Calculated properties

compound; symmetry; case; functional; remark; result; measured
Nb2ScTa6; #164; -2% strain applied along the [11-20] axis; DFT-r2SCAN; -; mean transverse strain 0.786 %; -
ordered In0.125Ga0.375Al0.5N; #156; -; DFT-HSE06; -; volume 11.4 Å³ per atom; -
C5Si4V; #160; -; DFT-r2SCAN; -; magnetic moment 0.10 μB per atom; -
MoTe2; #187; external pressure of 2 GPa; rev-vdW-DF2; -; "onset of strong absorption (10 per μm) 1.298 eV; reflectance at 589 nm 43.95 %; extinction coefficient at 589 nm 1.638; refractive index at 193 nm 1.491; extinction coefficient at 193 nm 1.942"; MoTe2 (2H, P63/mmc) at ambient pressure: refractive index 4.84 (at 1550 nm, in the basal plane, spectroscopic ellipsometry)
ordered Ga0.25Al0.75P0.5Sb0.5; #8; (001) in-plane biaxial strain of +3%; DFT-PBEsol; doubtful: the gap is so narrow that the bands may be crossed or inverted; calculated smallest direct gap 0.068 eV; -
Cd6S2Se3Te; #6; -; PBEsol+D3; -; electron effective mass 0.06 electron masses; -
Cu2ZnSiSSe3; Cm; -; DFT-PBEsol; -; formation energy -0.43 eV per atom; -
Ba3In2O6; I4/mmm; -0.8% biaxial strain in the (001) plane; DFT-r2SCAN; -; "refractive index at 589 nm 2.372; extinction coefficient at 589 nm 0.118; refractive index at 193 nm 2.402; extinction coefficient at 193 nm 0.797"; -